First-principles data

PET-OMat-S+D3(BJ) (machine-learned potential) gives Al2O3 (Pna2_1) (biaxially strained by +2% in the (001) plane) an atomic volume of 9.3 Å³/atom. When unstrained Al2O3 (Pna21) is measured, the volume is 9.03 Å³/atom (diffraction).
GFN1-xTB (tight binding) predicts that 6H-SiC (P6_3mc) (biaxially strained by -2.4% in the (11-20) plane) has a harmonic mean of the directional hole effective masses of 0.865 mₑ. Experiment gives unstrained SiC (6H, P63mc) a hole mass of 1 m_e (single overall value).
GGA-PBE gives Ca4In2Mn2O11 (P4/mmm) (remark: not the ground state) a formation energy per atom of -1.99 eV atom⁻¹.
vdW-DF2 gives CdMnTe2 (Cm) (+0.75% shear strain between [100] and [010]) a magnetic moment per atom of 0.00 Bohr magnetons per atom.
GGA-PBEsol gives CoCuAl3 (P3m1) (biaxially strained by -2% in the (11-20) plane) (remark: doubtful) an E_strain of 10.70 meV atom⁻¹.
LDA gives low cristobalite (SiO2) a lattice parameter along the a axis of 4.945 angstrom, a c of 6.871 angstrom, a theoretical density of 2.375 g/cm3 and a mean nearest-neighbour distance of 1.608 angstrom. Experiment gives it a = 4.973, c = 6.926 Å (α-cristobalite) and a density of 2.3 g/cm³ (cristobalite, listed as specific gravity).
r²SCAN gives Na3BN2 (P2_1/c) (ε_biax = +1.6% in the (100) plane, all other strains zero) a harmonic mean of the directional hole effective masses of 3.522 mₑ.
GGA-PBE gives CuPt-ordered GaAlAs2 (R3m) a calculated bandgap energy of 1.00 eV.